First-principles data

With DFT (PBEsol), we obtain for Fe6Ge6Hf (P6/mmm, #191) (antiferromagnetic order between adjacent (0001) planes) an a of 4.967 Å, a lattice parameter c of 7.972 Å, a mass per unit volume of 9.255 g/cm^3 and a mean distance to the closest neighbouring atom of 2.485 Å. Experimentally, Fe6Ge6Hf (P6/mmm) has a = 5.059, c = 8.046 Å (powder X-ray diffraction).

Calculations on CaP2Pd2 (I4/mmm, #139) (+2% (001) biaxial strain) with DFT (PBEsol) yield an a of 4.198 Å, a lattice parameter c of 9.442 Å, a mass per unit volume of 6.285 g/cm^3, a mean distance to the closest neighbouring atom of 2.486 Å, a minimum distance from P to its nearest neighbors of 2.183 Å and a maximum first-shell P–neighbour separation r_max of 2.453 Å. Experimentally, unstrained CaP2Pd2 (ThCr2Si2 type, I4/mmm) has a = 4.145 Å (X-ray powder diffraction).

Calculations on CdZnTe2 (R3m) with DFT (LDA) yield an a of 4.376 Å, a lattice parameter c of 21.60 Å, a mass per unit volume of 6.022 g/cm^3, a mean distance to the closest neighbouring atom of 2.644 Å, a minimum distance from Cd to its nearest neighbors of 2.739 Å and a maximum first-shell Cd–neighbour separation r_max of 2.762 Å.

With DFT (PBE), we obtain for ditantalum pentoxide (Cmmm, #65) (-1% (100) biaxial strain) an a of 3.898 Å, a length of lattice vector b of 13.02 Å, a lattice parameter c of 3.852 Å, a mass per unit volume of 7.509 g/cm^3, a mean distance to the closest neighbouring atom of 1.942 Å and a minimum distance from O to its nearest neighbors of 1.908 Å. In the lab, unstrained Ta2O5 (rhombic) shows a density of 8.2 g/cm³.

With DFT (LDA), we obtain for AsCr2 (P4/nmm, #129) (-2% (001) biaxial strain) an a of 3.389 Å, a lattice parameter c of 6.266 Å, a mass per unit volume of 8.254 g/cm^3, a mean distance to the closest neighbouring atom of 2.394 Å, a minimum distance from Cr to its nearest neighbors of 2.393 Å and a maximum first-shell Cr–neighbour separation r_max of 2.668 Å. When unstrained AsCr2 (C38, P4/nmm) is measured, a = 3.618, c = 6.35 Å. When unstrained AsCr2 (P4/nmm) is measured, the density is 7.04 g/cm³.

With DFT (r2SCAN), we obtain for Ge2MoTi (P-6m2, #187) (+0.8% (0001) biaxial strain) an a of 3.066 Å, a lattice parameter c of 7.871 Å, a mass per unit volume of 7.492 g/cm^3, a mean distance to the closest neighbouring atom of 2.627 Å, a minimum distance from Ge to its nearest neighbors of 2.607 Å and a maximum first-shell Ge–neighbour separation r_max of 3.066 Å.

With DFT (PBE), we obtain for CdHgSSe (P3m1, #156) (uniaxial strain ∥ [11-20]: +0.75%) an a of 4.309 Å, a lattice parameter c of 7.045 Å, a mass per unit volume of 6.182 g/cm^3, a mean distance to the closest neighbouring atom of 2.622 Å, a minimum distance from Se to its nearest neighbors of 2.684 Å and a maximum first-shell Se–neighbour separation r_max of 2.703 Å.

Calculations on BaO6PbZr2 (Amm2, #38) with DFT (PBEsol) yield an a of 8.317 Å, a length of lattice vector b of 5.881 Å, a lattice parameter c of 5.952 Å, a mass per unit volume of 7.106 g/cm^3, a mean distance to the closest neighbouring atom of 2.161 Å and a minimum distance from O to its nearest neighbors of 2.040 Å.

With DFT (PBE), we obtain for PtSiTi (F-43m, #216) an a of 5.897 Å, a mass per unit volume of 8.781 g/cm^3, a mean distance to the closest neighbouring atom of 2.553 Å, a minimum distance from Pt to its nearest neighbors of 2.553 Å and a maximum first-shell Pt–neighbour separation r_max of 2.553 Å.

With DFT (LDA), we obtain for ordered AlAs0.5Sb0.5 (R3m, #160) (+0.75% (0001) biaxial strain) an a of 4.194 Å, a lattice parameter c of 20.35 Å, a mass per unit volume of 4.028 g/cm^3, a mean distance to the closest neighbouring atom of 2.509 Å, a minimum distance from Al to its nearest neighbors of 2.451 Å and a maximum first-shell Al–neighbour separation r_max of 2.647 Å.

Calculations on ordered Ge0.75Si0.25 (P3m1, #156) with DFT (PBE) yield an a of 4.012 Å, a lattice parameter c of 13.17 Å, a mass per unit volume of 4.450 g/cm^3 and a mean distance to the closest neighbouring atom of 2.451 Å.

Calculations on Be5O6Zn (Cm, #8) (-1% (001) biaxial strain) with DFT (PBE) yield an a of 14.65 Å, a length of lattice vector b of 2.752 Å, a lattice parameter c of 4.588 Å, a mass per unit volume of 3.707 g/cm^3, a mean distance to the closest neighbouring atom of 1.664 Å and a minimum distance from Be to its nearest neighbors of 1.580 Å.

With DFT (PBE), we obtain for wurtzite CuCl (P63mc) (-0.5% biaxial strain in the (0001) plane) an a of 3.811 Å, a lattice parameter c of 6.373 Å, a mass per unit volume of 4.101 g/cm^3, a mean distance to the closest neighbouring atom of 2.333 Å, a minimum distance from Cu to its nearest neighbors of 2.333 Å and a maximum first-shell Cu–neighbour separation r_max of 2.360 Å. In the lab, unstrained CuCl (nantokite, F-43m) shows a density of 4.136 g/cm³ (synthetic). In the lab, unstrained CuCl (wurtzite, P63mc) shows a = 3.91, c = 6.42 Å (high-temperature phase).

With DFT (r2SCAN), we obtain for PbSnSTe (Pmm2) (-1.5% biaxial strain in the (001) plane) an a of 4.247 Å, a length of lattice vector b of 6.115 Å, a lattice parameter c of 4.749 Å, a mass per unit volume of 6.538 g/cm^3, a mean distance to the closest neighbouring atom of 2.897 Å and a minimum distance from Pb to its nearest neighbors of 3.074 Å.

With PBE+D3(BJ), we obtain for Cl3In4P3 (P-1, #2) (+1% (001) biaxial strain) an a of 4.188 Å, a length of lattice vector b of 6.870 Å, a lattice parameter c of 8.669 Å, a mass per unit volume of 4.396 g/cm^3, a mean distance to the closest neighbouring atom of 2.551 Å and a minimum distance from Cl to its nearest neighbors of 2.630 Å.

Calculations on GaGe2SbTe5 (P3m1) (+0.75% biaxial strain in the (0001) plane) with rVV10 yield an a of 4.308 Å, a lattice parameter c of 16.88 Å, a mass per unit volume of 5.967 g/cm^3, a mean distance to the closest neighbouring atom of 2.976 Å, a minimum distance from Ge to its nearest neighbors of 2.974 Å and a maximum first-shell Ge–neighbour separation r_max of 3.092 Å.

With DFT (PBE), we obtain for N3Ti2Zr (P-3m1, #164) an a of 3.091 Å, a lattice parameter c of 7.567 Å, a mass per unit volume of 6.072 g/cm^3, a mean distance to the closest neighbouring atom of 2.168 Å, a minimum distance from N to its nearest neighbors of 2.150 Å and a maximum first-shell N–neighbour separation r_max of 2.259 Å.

Calculations on BaO9Sr2Ti3 (P4/mmm, #123) (+1.6% (001) biaxial strain) with DFT (r2SCAN) yield an a of 4.005 Å, a lattice parameter c of 11.71 Å, a mass per unit volume of 5.307 g/cm^3, a mean distance to the closest neighbouring atom of 2.133 Å, a minimum distance from O to its nearest neighbors of 1.925 Å and a maximum first-shell O–neighbour separation r_max of 2.003 Å.

With DFT (r2SCAN), we obtain for C15 CaPd2 (pressure: 4 GPa) an a of 7.591 Å, a mass per unit volume of 7.682 g/cm^3, a mean distance to the closest neighbouring atom of 2.838 Å, a minimum distance from Pd to its nearest neighbors of 2.684 Å, a maximum first-shell Pd–neighbour separation r_max of 2.684 Å and a relative volume change of -3.454 %. In the lab, CaPd2 (C15, Fd-3m) at ambient pressure shows a = 7.652 Å.

With DFT (PBEsol), we obtain for CoNi3Pd2 (C2, #5) (uniaxial strain ∥ [001]: -2%) an a of 7.742 Å, a length of lattice vector b of 4.532 Å, a lattice parameter c of 4.767 Å, a mass per unit volume of 10.39 g/cm^3, a mean distance to the closest neighbouring atom of 2.487 Å and a minimum distance from Ni to its nearest neighbors of 2.466 Å.

Calculations on CrO3 (Ama2) (+1.6% biaxial strain in the (010) plane) with PBE+D3(BJ) yield an a of 5.841 Å, a length of lattice vector b of 8.339 Å, a lattice parameter c of 4.859 Å, a mass per unit volume of 2.807 g/cm^3, a mean distance to the closest neighbouring atom of 1.627 Å and a minimum distance from Cr to its nearest neighbors of 1.581 Å. When CrO3 (Ama2) is measured, a = 5.743, b = 8.557, c = 4.789 Å (diffraction, on the paper's own axes). When unstrained CrO3 (Ama2) is measured, the density is 2.82 g/cm³ (single crystal, X-ray density, X-ray diffraction).

With DFT (PBEsol), we obtain for inverse Heusler Mn2RuSi (remark: doubtful) an a of 5.730 Å, a mass per unit volume of 8.437 g/cm^3 and a mean distance to the closest neighbouring atom of 2.481 Å. In experiments on Mn2RuSi (F-43m), a = 5.826 Å.

With PBE+D3(BJ), we obtain for BiSbTe3 (Pmc2_1, #26) (+1.6% (001) biaxial strain) an a of 4.343 Å, a length of lattice vector b of 12.32 Å, a lattice parameter c of 12.32 Å, a mass per unit volume of 7.194 g/cm^3, a mean distance to the closest neighbouring atom of 2.960 Å and a minimum distance from Sb to its nearest neighbors of 2.856 Å.

With DFT (PBEsol), we obtain for 15R-carborundum (R3m, #160) (uniaxial strain ∥ [0001]: +0.5%) an a of 3.079 Å, a lattice parameter c of 37.99 Å, a mass per unit volume of 3.203 g/cm^3, a mean distance to the closest neighbouring atom of 1.887 Å, a minimum distance from Si to its nearest neighbors of 1.886 Å and a maximum first-shell Si–neighbour separation r_max of 1.902 Å. Experiment gives unstrained SiC (15-layer polytype, R3m) a = 3.08, c = 37.7 Å. Experiment gives unstrained SiC (15R, R3m) a density of 3.21 g/cm³.